Calculated properties

- ZrSn2PtSe8, 2D sheet, +0.75% biaxial strain in its plane: DFT (PBE) E_vac − E_VBM 5.84 eV
- monoclinic Bi4PO4I (C2/m, #12): HSE06 hybrid DFT calculated VBM–CBM gap 0.86 eV
- rhombohedral ScSbSe2Te (R3m, #160): PBE+D3(BJ) (remark: doubtful: the gap is so narrow that the bands may be inverted) hole conductivity effective mass (directional harmonic mean) 0.186 m0
- tetragonal Ag2BC2 (I4/mmm, #139): SevenNet-l3i5 (machine-learned potential) (remark: without LO-TO splitting) highest-frequency Γ mode without LO–TO splitting 1278 cm⁻¹
- CdO (Fm-3m), at 8 GPa: r2SCAN meta-GGA volume 12.6 Å³ per atom; vs experiment: CdO (Fm-3m) at ambient pressure: volume 12.95 Å³/atom (diffraction)
- In2Ga3P5 (R3m): DFT (PBEsol) lattice parameter a 3.966 Å, lattice constant c 48.83 Å, mass density 4.446 g/cm^3, mean NN distance 2.399 Å
- MgFe20Al2B6 (Fm-3m): DFT (PBE) volume 10.4 Å³ per atom
- orthorhombic ordered InSe0.5S0.5 (Pmn21, #31): HSE06@PBE calculated VBM–CBM gap 1.13 eV